Computed values

We ran r²SCAN0 on Ba₅O₁₅Ta₄ (P-3m1, #164) and found that its volume is 14.2 Å³/atom. As measured, it has a volume of 14.23 Å³/atom (diffraction).

We ran SCAN on strontium hafnate (SrHfO₃) (Pnma, #62) and found that its lattice constant a is 5.778 Å, its lattice constant b is 8.135 Å and its lattice constant c is 5.745 Å. As measured, it has a = 4.069 Å (perovskite, pseudocubic one-formula cell, on the paper's own axes).

When BaFeSi4O10 (P4/ncc) is calculated with LAK, Reuss's bound, as under hydrostatic pressure, the bulk modulus is 84 GPa. Measurements on BaFeSi4O10 (P4/ncc) find a bulk modulus of 62 GPa (gillespite I (tetragonal), single crystal, isothermal, static compression).

When LaB6 (Pm-3m) is calculated with LDA, the elastic constant C33 is 510 GPa, the elastic constant C44 is 98.4 GPa and the elastic constant C66 is 98.4 GPa. In the lab, it shows a C44 of 90.1 GPa (single crystal, 300 K, sound velocity).

We ran PBE0 on beryllium hexaaluminate (BeAl₆O₁₀) (P2₁/c, #14) and found that its volume is 8.6 Å³/atom.

We ran HSEsol on Nb₂S₁₁Tl₄ (P-1, #2) and found that its theoretical band gap is 1.86 eV.

When AlB2-type hafnium diboride (P6/mmm, #191) is calculated with HSE06, the lattice constant a is 3.136 Å and the lattice constant c is 3.455 Å. Experiment gives it a = 3.141 Å (hexagonal).

We ran r²SCAN with spin-orbit coupling on scheelite strontium tungstate (r²SCAN-relaxed geometry) and found that its theoretical least direct gap is 4.92 eV.

When barium nickel fluoride (BaNiF₄) (Cmc2₁, #36) is calculated with PBE+D3 (remark: of the electrons alone, at long wavelengths), the refractive index is 1.75 and the birefringence is 0.207.

When alpha-sodium molybdate is calculated with HSE06, the lattice constant a is 9.119 Å. In experiments on it, a = 9.108 Å (spinel, 298 K).

When GeLi₂O₅Ti (P4/nmm, #129) is calculated with r²SCANh (remark: of the electrons alone, at long wavelengths), the refractive index is 1.83 and the birefringence is 0.0676.

When Li2WO4 (R-3) is calculated with B3LYP, the lattice constant a is 14.486 Å and the lattice constant c is 9.650 Å. As measured, Li2WO4 (R-3) has a = 14.376, c = 9.616 Å (powder X-ray diffraction).

We ran vdW-DF2 on orthorhombic aluminum tungstate and found that its theoretical least direct gap is 4.33 eV.

We ran HSE06+D3 on rock-salt lithium bromide (remark: without LO-TO splitting) and found that its top optical phonon is 194 cm-1. Experiment gives LiBr (Fm-3m) a highest zone-centre phonon of 171 cm⁻¹ (film, 295 K, far-infrared transmission minimum).

When B20 CoSi (P213) is calculated with LAK, the spin moment of Co is 0.55 μB.

When FeAl2O4 (Fd-3m) is calculated with vdW-DF3-opt2 (remark: in its own antiferromagnetic order), the net moment is 0.00 μB/atom.